crystal	space group	case	method	remark	result	experiment
Cd2S3SeZn2	Pm, no. 6	-	PET-OMAD-S+D3(BJ) (machine-learned potential)	-	volume 22.0 Å3/atom	-
Al2Ga2N3P	Pm, no. 6	-	DFT-LDA	doubtful: it includes the strain energy of another functional's geometry	E_form -0.98 eV atom⁻¹	-
C7Hf3Nb2Ti2	Imm2, no. 44	at p = 5 GPa	DFT (PBE)	-	D(E) averaged from about 0.4 eV below to about 0.4 eV above EF 0.239 states/eV per atom	-
Ir2PdPtSi4	Pm, no. 6	-	LAK	doubtful: it includes the strain energy of another functional's geometry	E_form -0.63 eV atom⁻¹	-
HfN2OTi	Cm, no. 8	[100]–[010] shear strain: +3.38%	DFT (PBE)	doubtful: the cells may differ in a second way, such as a distortion that only some of them made, so their differences needn't come from the stated change	electron effective mass 2.12 m0	-
arsenic	-	freestanding sheet, isotropic in-plane strain of -1%	PBE+D3	-	CBM depth below vacuum 3.56 eV	-
Al2PSb	R3m, no. 160	at p = 2 GPa	DFT (PBE)	-	volumetric strain -3.003 %	-
h-boron nitride	-	under biaxial strain of -3% in the (0001) plane	non-SCC DFTB+LJ (tight binding)	-	electron effective mass 0.52 m0	-
sodalite-type magnesium oxide	-	under biaxial strain of -2% in the (001) plane	PET-OMAD-S (machine-learned potential)	-	volume 14.2 Å3/atom	unstrained MgO (Fm-3m): volume = 9.35 Å³/atom (300 K, diffraction)
As2GaIn	Cm, no. 8	under biaxial strain of -3% in the (001) plane	DFT (PBEsol)	-	volume 24.3 Å3/atom	-
C6HfSi3V2	P31m, no. 157	-	DFT (PBE)	-	calculated density 5.161 g/cc; average distance from each atom to its closest neighbor 1.934 angstrom; a-axis length 5.529 angstrom; unit-cell edge length c 5.306 angstrom; V-site bond length averaged over the 4 nearest neighbours 1.944 angstrom	-
C3Hf2NZr2	R3m, no. 160	under uniaxial strain of +3% in the [0001] direction	DFT (PBEsol)	-	average Poisson strain -0.592 %	-
Ge3C	P3m1	-	DFT (PBEsol)	-	volume 17.0 Å3/atom	-
O5SnW	Cc, no. 9	-3% uniaxial deformation along [010], cell otherwise fixed	DFT (PBEsol)	doubtful	electron effective mass 1.38 m0	-
Heusler Au2InY	Fm-3m, no. 225	-	LDA (VWN)	-	D(E) averaged from about 0.2 eV below to about 0.2 eV above EF 0.428 states/eV per atom; mean Fermi velocity ⟨vF⟩ 8.359 10⁵ m/s	-
NaBaSnBiO6	F-43m	-	revPBE	doubtful: it includes the strain energy of another functional's geometry	E_form -1.41 eV atom⁻¹	-